Simulation summary

With r²SCAN+rVV10, we obtain for tetragonal AgGeF₅ [I4̄] a formation energy of -2.23 eV per atom.
Calculations on tetragonal Th₂N₂Te [I4/mmm] with DFT (r2SCAN) yield a formation energy of -2.08 eV per atom.
Calculations on rhombohedral InHg [R3̄m] with r²SCAN+rVV10 yield a formation energy of -0.03 eV per atom.
Calculations on monoclinic GaZnAgS₃ [Cm] with DFT (r2SCAN) yield a formation energy of -0.73 eV per atom.
Calculations on orthorhombic thorium tritelluride (ThTe₃) [Cmcm] with optB88-vdW yield a formation energy of -0.96 eV per atom.
Calculations on fergusonite lutetium niobate with DFT (r2SCAN) yield a formation energy of -3.43 eV per atom.
Calculations on trigonal TlRb₂Cl₃ [P3̄m1] with r²SCAN+rVV10 yield a formation energy of -1.92 eV per atom.
Calculations on trigonal AlCaTeBr₃ [P3m1] with r²SCAN+D3 yield a formation energy of -1.59 eV per atom.
Calculations on tetragonal AgKTe [P4/nmm] with r²SCAN+rVV10 yield a formation energy of -0.73 eV per atom.
Calculations on orthorhombic MgLiB [Pnma] with DFT (r2SCAN) yield a formation energy of -0.04 eV per atom.
With r²SCAN+rVV10, we obtain for orthorhombic calcium hydride fluoride (CaHF) [Pnma] a formation energy of -2.46 eV per atom.
Calculations on Li2MgSiTe4 [I-4] with DFT (r2SCAN) yield a formation energy of -0.76 eV per atom.
Calculations on tetragonal MoLiSiAs [P4/nmm] with DFT (r2SCAN) yield a formation energy of -0.39 eV per atom.
Calculations on rhombohedral Ru₂Y₂Te [R3̄m] with DFT (r2SCAN) yield a formation energy of -0.78 eV per atom.
Calculations on ScCoP [Pnma] (no spin) with DFT (r2SCAN) yield a formation energy of -1.13 eV per atom.
Calculations on monoclinic W₂BiLiO₈ [C2] with DFT-PBEsol yield a formation energy of -2.03 eV per atom.
With r²SCAN+D4, we obtain for orthorhombic CdBiO₂Br [Cmcm] a formation energy of -1.26 eV per atom.
Calculations on monoclinic HfMnAg₂S₄ [Pm] with r²SCAN+rVV10 yield a formation energy of -0.97 eV per atom.
Calculations on tetragonal sulfur dioxide (SO₂) [P4₁2₁2] with r²SCAN+rVV10 yield a formation energy of -1.06 eV per atom.
With DFT (r2SCAN), we obtain for tetragonal Pa₂BiSbO₈ [I4̄m2] a formation energy of -2.77 eV per atom.
Calculations on orthorhombic germanium telluride (GeTe) [Pnma] with r²SCAN+rVV10 yield a formation energy of -0.01 eV per atom. As measured, GeTe (R3m) has a formation enthalpy of -33.4 kJ/mol (298 K).
With DFT (r2SCAN), we obtain for SmTaO4 [C2/c] a formation energy of -3.53 eV per atom.
With DFT (r2SCAN), we obtain for hexagonal Ga₃In₆Co₂Ba [P6/mmm] a formation energy of -0.28 eV per atom.
With DFT (r2SCAN), we obtain for Li2CaNiH4 [I-42m] a formation energy of -0.41 eV per atom.
Calculations on cadmium telluride (CdTe) with r²SCAN+rVV10 yield a formation energy of -0.52 eV per atom. Experimentally, it has a formation enthalpy of -100.4 kJ/mol, or -0.5203 eV/atom (experimental value from handbooks).
Calculations on rhombohedral Mo₂ScB₆ [R3̄m] with DFT (r2SCAN) yield a formation energy of -0.64 eV per atom.
Calculations on cubic Tc₃ScC [Pm3̄m] with r²SCAN+rVV10 yield a formation energy of -0.11 eV per atom.
Calculations on D019 Fe3Ge [P63/mmc] with DFT (r2SCAN) yield a formation energy of -0.04 eV per atom.
Calculations on Ca5Au2 [C2/c] with r²SCAN+rVV10 yield a formation energy of -0.54 eV per atom.
Calculations on c-boron nitride with hybrid DFT (HSE06) yield a formation energy of -1.29 eV per atom. As measured, it has a formation enthalpy of -266.8 kJ/mol (cubic (c-BN), 298 K, fluorine combustion calorimetry).
Calculations on monoclinic Rh₃Mo₂Ta₃Si₄ [Pm] with DFT (r2SCAN) yield a formation energy of -0.67 eV per atom.
With DFT (r2SCAN), we obtain for monoclinic Ga₂Na₂S₃ [C2/m] a formation energy of -1.10 eV per atom.